First-principles data

formula & space group & case & functional & remark & result & observed \\
\hline
V$_{2}$RbCsN$_{4}$ & #216 & uniaxial [110] strain of -2% & DFT-HSE06 & - & density 4.506 g cm⁻³; average nearest-neighbour interatomic distance 2.175 angstrom; shortest bond length from Cs to its first coordination sphere 3.374 angstrom; largest Cs–ligand distance in the first coordination shell 3.585 angstrom; mean transverse normal strain 0.643 % & - \\
Be$_{4}$SO$_{3}$ & #38 & +1% isotropic strain within the (001) plane & DFT-r2SCAN & - & average volume per atom 9.0 A^3/atom & - \\
V3Pd2 & I4/mmm & - & DFT-r2SCAN & - & cell length a 2.970 angstrom; lattice parameter c 15.76 angstrom; density 8.740 g cm⁻³; average nearest-neighbour interatomic distance 2.565 angstrom & - \\
half-Heusler YNiBi & F-43m & at 4 GPa & DFT-r2SCAN & - & average electron effective mass 0.70 m_0 & - \\
AlB$_{3}$N$_{4}$ & #115 & +3.6% isotropic strain within the (001) plane & DFT (LDA) & - & total energy per atom referenced to zero strain 36.15 meV/atom; mean in-plane stress (negative in compression) 22.37 GPa & - \\
CoSi & P21/c & - & DFT-r2SCAN & - & average volume per atom 10.5 A^3/atom & - \\
Bi$_{2}$SSe$_{2}$ & #166 & - & DFT (LDA) & - & E$_{f}$ -0.46 eV atom⁻¹ & - \\
BaGa2S2Te2 & Cccm & - & DFT-r2SCAN & doubtful: two programs disagree under PBEsol & average distance between S and its 2 nearest neighbours 2.308 angstrom & - \\
ZrNiCu$_{2}$O$_{4}$ & #10 & - & revPBE0 & - & max. atomic spin moment m$_{s}$ 1.749 μ_B & - \\
ZrSrP$_{2}$O$_{8}$ & #12 & - & DFT-PBEsol & - & G$_{H}$ 39.77 GPa; Young's modulus E in the Hill approximation 98.68 GPa; Poisson's ratio ν$_{H}$ in the Hill approximation 0.241; v$_{L}$ (polycrystal) 5.640 km s⁻¹; polycrystalline shear wave velocity 3.296 km s⁻¹ & - \\
VSrNO$_{2}$ & #99 & - & DFT-PBEsol & doubtful & average electron effective mass 0.54 m_0 & - \\
Zn$_{2}$CdMgS$_{4}$ & #111 & - & PET-MAD-S 1.6+D3(BJ) (machine-learned potential) & - & G$_{H}$ 24.32 GPa; Young's modulus E in the Hill approximation 65.30 GPa; elastic tensor component C$_{11}$ 86.11 GPa; elastic tensor component C$_{12}$ 59.23 GPa; elastic tensor component C$_{13}$ 60.13 GPa; elastic tensor component C$_{33}$ 92.61 GPa & - \\
ZrMg$_{6}$O$_{8}$ & #225 & - & DFT-r2SCAN & - & E$_{f}$ -2.99 eV atom⁻¹ & - \\
MgNaKTe$_{2}$ & #119 & - & DFT-r2SCAN & - & harmonic mean of the directional hole effective masses 0.771 m_0 & - \\
AlTi$_{3}$ & #59 & - & DFT (LDA) & - & average volume per atom 15.7 A^3/atom & AlTi3 (P63/mmc): volume = 16.72 Å³/atom (300 K, diffraction) \\
NaK$_{2}$RbBr$_{4}$ & #10 & +3% isotropic strain within the (001) plane & DFT-r2SCAN & - & cell length a 8.245 angstrom; b-axis length 4.767 angstrom; lattice parameter c 7.854 angstrom; density 2.906 g cm⁻³; average nearest-neighbour interatomic distance 3.247 angstrom; shortest bond length from Br to its first coordination sphere 3.171 angstrom & - \\